Calculations on Hg₅SSeTe₃ in R3m ((0001) in-plane biaxial strain of -0.8%) with r2SCAN meta-GGA yield an a of 4.476 angstrom, a cell parameter along the c axis of 55.59 angstrom, a D_calc of 7.730 g/cm3, a mean nearest-neighbour distance of 2.706 angstrom, a shortest center-to-vertex distance in the Te coordination polyhedron of 2.800 angstrom and a longest Te bond length in the first coordination shell of 2.839 angstrom.

Calculations on CoPt₇Ge₄ in Pm (ε_biax = +3% in the (001) plane, all other strains zero) with DFT (PBEsol) yield a mean nearest-neighbour distance of 2.481 angstrom, a shortest center-to-vertex distance in the Pt coordination polyhedron of 2.454 angstrom and a longest Pt bond length in the first coordination shell of 3.359 angstrom.

With rVV10, we obtain for C₁₂H₆Se₆ in C2/c (at a pressure of 2 GPa) a theoretical VBM–CBM gap of 0.58 eV.

Calculations on Ga₂BPAs₂ in Imm2 ((001) in-plane biaxial strain of +1%) with WC yield a theoretical VBM–CBM gap of 0.27 eV.

Calculations on Ti₂ZrSe₂Te₄ in P3m1 with r2SCAN+rVV10 yield a D_calc of 5.676 g/cm3, a mean nearest-neighbour distance of 2.766 angstrom, an a of 3.722 angstrom, a cell parameter along the c axis of 20.85 angstrom and a mean distance d_avg of the 6 nearest atoms from the Zr site of 2.876 angstrom.

Calculations on Mg2Hg3S4Se in Imm2 with DD-r2SCANH yield a theoretical VBM–CBM gap of 1.59 eV.

With DFT (PBEsol), we obtain for CaN₆ in P2₁/m a CBM effective mass of 1.42 mₑ.

With PET-OMat-S (machine-learned potential), we obtain for InGaSe2 in P4/mmm a volume per atom of 23.9 Å3/atom.

Calculations on BaAg2MnS4 in I222 with DFT (PBEsol) yield a longest S bond length in the first coordination shell of 2.691 angstrom.

With r2SCAN meta-GGA, we obtain for La₅Cd₂Sn in I4/mcm a volume per atom of 32.4 Å3/atom.

Calculations on CoNiCu3 in Imm2 with OFR2 yield a near-Fermi-level density of states (DOS, window half-width ≈ 0.2 eV) of 0.699 states/eV per atom, a degree of spin polarisation around E_F of -46.00 % and a largest atomic spin magnetic moment of 1.715 Bohr magnetons.

With r2SCAN meta-GGA, we obtain for LiSr₂AgP₂ in Amm2 a formation energy per atom of -1.02 eV per atom.

Calculations on Pb₃MgHg₂Te₆ in Cmmm with r2SCAN meta-GGA yield a D_calc of 7.967 g/cm3, a mean nearest-neighbour distance of 3.042 angstrom, an a of 6.371 angstrom, a cell length b of 18.61 angstrom, a cell parameter along the c axis of 6.373 angstrom and a mean distance d_avg of the 6 nearest atoms from the Mg site of 3.086 angstrom.

Calculations on Cu₂Ge in Fm-3m with SevenNet-0 (machine-learned potential) yield a volume per atom of 15.2 Å3/atom.

Calculations on Ni₃CuIn₂ in P3m1 with optB88-vdW yield a near-Fermi-level density of states (DOS, window half-width ≈ 0.2 eV) of 0.871 states/eV per atom.

Calculations on Au5PbGe in P4/mmm with MACE-MPA-0 (machine-learned potential) (remark: without LO-TO splitting) yield a highest Γ-point phonon frequency of 140 cm-1.

Calculations on TiNbGa₂As₂ in P4mm (cell parameters taken from TiNbSi₂As₂) with DFT (PBEsol) yield a bulk modulus of 166 GPa.

With PBEsol+SOC, we obtain for ZrMo₂SiC₄ in P3m1 a theoretical VBM–CBM gap of 0.00 eV.

Calculations on MgPbSnSe₃ in P3m1 with r2SCAN meta-GGA yield a θ_D from elastic constants of 242.3 K.

With HSE06@PBE, we obtain for MgSn5O6 in P4mm (+1% biaxial strain in the (001) plane) a theoretical smallest direct gap of 2.037 eV.

With optB88-vdW, we obtain for RbF₅ in I4₁/amd a CBM effective mass of 0.40 mₑ.

With r2SCAN meta-GGA, we obtain for MgSc3Pt2 in P4/mmm a volume per atom of 19.3 Å3/atom.

Calculations on V₆CrGe in Pm-3 with r2SCAN meta-GGA yield a formation energy per atom of -0.17 eV per atom.

With evGW@r2SCAN, we obtain for RbReO4 in I41/a (+3% biaxial strain in the (100) plane) a theoretical smallest direct gap of 8.450 eV.

With r2SCAN meta-GGA, we obtain for Ag₃AuSb₄Te₄ in P-1 (P-1-type order, 50% pairs of dissimilar atoms) (remark: doubtful: it includes the strain energy of another functional's geometry) a formation energy per atom of -0.02 eV per atom.

With HSE06+D3(BJ), we obtain for C₈H₁₈N₂Te₄ in C2/m (at a pressure of 2 GPa) a lowest optical phonon frequency at Γ (imaginary shown as negative) of -66.66 cm-1.

Calculations on C₅FeO₅ in C2/c (at a pressure of 4 GPa) with HSE06+D3 yield a volume per atom of 12.9 Å3/atom. When C5FeO5 (C2/c) at ambient pressure is measured, the volume is 16.01 Å³/atom (diffraction).

With HSE06 hybrid DFT, we obtain for Sn₅C₄O in Immm a formation energy per atom of 0.89 eV per atom.

Calculations on C12H8Br2AuN4 in P-1 (at 2.5 GPa) with r2SCAN+D3(BJ) yield a longest H bond length in the first coordination shell of 1.083 angstrom and a volumetric strain of -11.57 %.

With HSEsol+SOC, we obtain for SrNiIn in Pnma (cell parameters taken from SrPtIn) a theoretical VBM–CBM gap of 0.00 eV.

With HSE06 hybrid DFT, we obtain for ordered PbS₀.₂₅Se₀.₇₅ in R-3m (cell parameters taken from Ba₄SSe₃) a theoretical VBM–CBM gap of 1.38 eV.

Calculations on NbIr in P4/mmm (+2% uniaxial strain along [001], other dimensions held) with r2SCAN meta-GGA yield an optical reflectivity at a wavelength of 589 nm of 56.32 %, an optical extinction coefficient at a wavelength of 589 nm of 3.286, a real refractive index (193 nm) of 1.225 and an optical extinction coefficient at a wavelength of 193 nm of 2.764.